First-principles data

Crystal; Space group; Case; Functional; Remark; Result; lab value
HfAuAl; F-43m; +0.5% biaxial strain in the (001) plane; GGA-PBEsol; -; "E_strained − E_unstrained 0.532 meV/atom; mean in-plane stress (negative in compression) 0.988 GPa"; -
PtSn; No. 198; -; BEEF-vdW; -; ΔEf -0.34 eV atom⁻¹; PtSn (P63/mmc): formation enthalpy -117.2 kJ/mol (298 K, direct calorimetry)
ordered KAuSe0.5S1.5; No. 38; -; r²SCAN; -; "average high-frequency dielectric constant 6.255; long-wavelength refractive index n∞ averaged over polarisation directions 2.501"; -
SrCdH2O2F2; No. 6; -; SevenNet-0 (machine-learned potential); -; volume 13.5 Å³/atom; -
FeIrNi; No. 107; -; GGA-PBEsol; -; compression modulus 250 GPa; -
ScRhNiHg; No. 216; -; GGA-PBEsol; -; "average DOS within approximately ±0.2 eV of the Fermi level 0.615 states/eV per atom; ⟨vF⟩ 3.366 10⁵ m/s; single-crystal elastic constant C11 140.0 GPa; single-crystal elastic constant C12 162.1 GPa; single-crystal elastic constant C44 67.52 GPa"; -
Ta2RhNiCu2Al2; P-4m2; on the lattice of Hf2RhNiCu2Al2; GGA-PBEsol; -; ρ(300 K) 61.2 micro-ohm cm; -
NaLi2AgI4; I-42m; -; r2SCAN+D4; -; static εr 4.9; -
CdSnSeO6; No. 149; -; r²SCAN; -; static εr 11.5; -
ordered Mg0.5Cd0.25Zn0.25Se; No. 160; -; GGA-PBEsol; doubtful; "average high-frequency dielectric constant 6.058; long-wavelength refractive index n∞ averaged over polarisation directions 2.461"; -
Pb4O2F2IBr; No. 35; -; SevenNet-0+D3(BJ) (machine-learned potential); -; "vt (polycrystal) 1.360 km s⁻¹; Debye temperature from elastic wave velocities 159.8 K"; -
CaTeF6; No. 225; -; HSE; -; calculated band gap 5.76 eV; -